{"formula": "geversite (platinum diantimonide)", "case": "(111)-oriented surface, 3.7 Å slab", "xc": "DFT-r2SCAN", "calculated band gap [eV]": 0.00, "experimental value": "bulk PtSb2 (pyrite, Pa-3): band gap 0.11 eV (little temperature dependence up to room temperature)"}
{"formula": "MoSi2-type Hf2Cu", "case": "(110)-oriented surface, 4.4 Å slab", "xc": "DFT-PBE", "calculated band gap [eV]": 0.00}
{"formula": "ordered In0.2Ga0.4Al0.4P", "sg": "R3m", "case": "(11-20)-oriented surface, 3.9 Å slab", "xc": "DFT-PBEsol", "mean distance to the nearest neighbour [Å]": 2.312, "distance between the film's outermost nuclei [Å]": 2.723, "shortest distance between two atoms [Å]": 2.279}
{"formula": "ordered Sn0.5Ge0.5S0.5Se1.5", "sg": "Pm", "case": "neutral selenium vacancy (site 2 of 6), supercell size: 24 atoms, reference: pure elements", "xc": "PBEsol+D3(BJ)", "remark": "doubtful: it includes the strain energy of another functional's geometry", "formation energy [eV]": 1.55}
{"formula": "GeC", "sg": "P63/mmc", "case": "sheet, 1 layer", "xc": "rev-vdW-DF2", "calculated band gap [eV]": 2.03}
{"formula": "chalcopyrite CdSnP2", "sg": "I-42d", "xc": "DFT-PBE", "bulk modulus [GPa]": 57}
{"formula": "ordered Hf0.5Ti0.5Si", "sg": "Pmn21", "case": "zirconium substitutional on hafnium, with 25% zirconium", "xc": "PBE+rVV10L", "density of states within about 0.4 eV of the Fermi level [states/eV per atom]": 0.362}
{"formula": "MgCdCl2Br2", "sg": "Cm", "xc": "RPBE+D3", "remark": "doubtful: it includes the strain energy of another functional's geometry", "formation energy [eV/atom]": -1.41}
{"formula": "ordered InSe0.5S0.5", "sg": "R3m", "case": "free-standing 2D crystal, thickness 1 layer", "xc": "rVV10", "calculated band gap [eV]": 1.66}
{"formula": "Au3Ag2", "sg": "Immm", "case": "(001)-oriented surface, 7.2 Å slab", "xc": "DFT-PBE", "work function [eV]": 4.10}
{"formula": "CsKPdBr4", "sg": "Pmmm", "case": "neutral potassium vacancy, 28-site supercell", "xc": "B3LYP", "calculated widest gap near the Fermi level [eV]": 2.110, "calculated gap between filled and empty levels [eV]": 0.784, "net spin moment of the cell [μB]": 1, "largest spin moment on one atom [μB]": 0.107}
{"formula": "SnSSe", "sg": "P21/m", "case": "neutral selenium vacancy, in-plane biaxial strain of +1.6%, (100) orientation (parent hexagonal {0001}), 24-atom simulation cell", "xc": "PBE+D3(BJ)", "calculated widest gap near the Fermi level [eV]": 0.440, "calculated gap between filled and empty levels [eV]": 0.440, "experimental value": "SnSSe (alloy, P-3m1): band gap 1.59 eV (nanostructure, diffuse reflectance)"}
{"formula": "InGaSb2", "sg": "P3m1", "case": "(11-20) surface, 8.9 Å film", "xc": "HSE03", "calculated band gap [eV]": 1.32, "experimental value": "bulk Ga0.5In0.5Sb (alloy, F-43m): band gap 0.43 eV"}
{"formula": "CrSe", "sg": "P63/mmc", "case": "(11-20) surface, 7.4 Å film", "xc": "DFT-PBEsol", "remark": "not the ground state", "density of states within about 0.4 eV of the Fermi level [states/eV per atom]": 0.732, "spin polarisation near the Fermi level [%]": 34.18, "largest spin moment on one atom [μB]": 3.256}
{"formula": "Na3BaSr2P3", "sg": "Amm2", "xc": "r2SCAN+SOC", "energy of mixing from NaSrP and NaBaP in the P-62m structure [meV/atom]": 3.531}
{"formula": "HfTaMoSi6", "sg": "P2", "case": "tungsten substitutional on tantalum, 1/4 substitution", "xc": "DFT-PBE", "density of states within about 0.4 eV of the Fermi level [states/eV per atom]": 0.279}
{"formula": "Ba2ZrSnO6", "sg": "P4/mmm", "case": "La substituting for Zr, 1 in 4", "xc": "DFT-r2SCAN", "lattice constant a [Å]": 5.958, "lattice constant c [Å]": 4.240, "mean distance from the doped site to its 6 nearest neighbours [Å]": 2.272, "change in volume per atom [%]": 3.809}
{"formula": "calcite-type aluminum orthoborate", "case": "mercury substitutional on aluminum, 1/8 substitution", "xc": "DFT-PBE", "net spin moment of the cell [μB]": 0.998, "largest spin moment on one atom [μB]": 0.191}
{"formula": "delta′-niobium nitride", "xc": "AM05", "density of states within about 0.4 eV of the Fermi level [states/eV per atom]": 0.219}
{"formula": "ordered Hf0.5Zr0.5O2", "sg": "Pmmn", "case": "(010)-oriented surface, 7.1 Å slab", "xc": "DFT-PBEsol", "calculated smallest direct gap [eV]": 3.542}
{"formula": "β-W-type Nb3In", "xc": "TPSS", "volume [Å³/atom]": 18.6, "experimental value": "volume 18.64 Å³/atom (diffraction)"}
{"formula": "beta-iron tetraphosphide", "sg": "C2/c", "case": "(001)-oriented surface, 8.2 Å slab", "xc": "DFT (LDA)", "remark": "doubtful", "work function [eV]": 5.46}
{"formula": "ordered InTe0.25Se0.5S0.25", "sg": "P3m1", "case": "bismuth substitutional on tellurium, 1/4 substitution", "xc": "PBE+D3(BJ)", "remark": "doubtful: the moment doesn't fit the electron count, so bands are partly filled on this k-mesh", "net spin moment of the cell [μB]": 0.690, "largest spin moment on one atom [μB]": 0.185}
{"formula": "Cd2PCl", "sg": "R3m", "case": "(11-20)-oriented surface, 4.3 Å slab", "xc": "DFT-r2SCAN", "calculated smallest direct gap [eV]": 2.725}
{"formula": "hexagonal chromium disilicide", "case": "(0001)-oriented surface, 6.4 Å slab", "xc": "DFT-PBEsol", "remark": "doubtful", "calculated band gap [eV]": 0.00, "experimental value": "bulk CrSi2 (P6222): band gap 0.3 eV (approximate)"}
{"formula": "NiCuAl", "case": "slab model of the (110) surface, approximately 12 Å thick, with In on the outermost Al sites", "xc": "DFT-PBEsol", "density of states within about 0.2 eV of the Fermi level [states/eV per atom]": 0.468}
{"formula": "BaPbZr2O6", "sg": "Amm2", "case": "neutral Pb interstitial, 30-atom cell, from the pure elements", "xc": "SevenNet-0 (machine-learned potential)", "formation energy [eV]": 4.35}
{"formula": "iron(III) tantalate", "sg": "C2/m", "xc": "DFT-PBEsol", "magnetic moment [μB/atom]": 0.82}
{"formula": "cubic perovskite potassium magnesium fluoride", "case": "neutral potassium vacancy, 35-site supercell", "xc": "DFT-PBEsol", "mean outward shift of the defect site's first shell of neighbours [Å]": 0.070, "largest shift of a host atom [Å]": 0.077}
{"formula": "germanium monosulfide", "sg": "R3m", "case": "(11-20)-oriented surface, 11.3 Å slab", "xc": "BLYP", "ionization potential [eV]": 4.56, "experimental value": "GeS (orthorhombic (GeS-type, Pnma)): ionisation energy 5.7 eV (photoemission)"}
{"formula": "SnGe4Te5", "sg": "Cm", "xc": "DFT-r2SCAN", "formation energy [eV/atom]": -0.07}
{"formula": "RhPtAl2", "sg": "P4/mmm", "case": "(110)-oriented surface, 11.0 Å slab", "xc": "DFT-PBE", "work function [eV]": 4.80}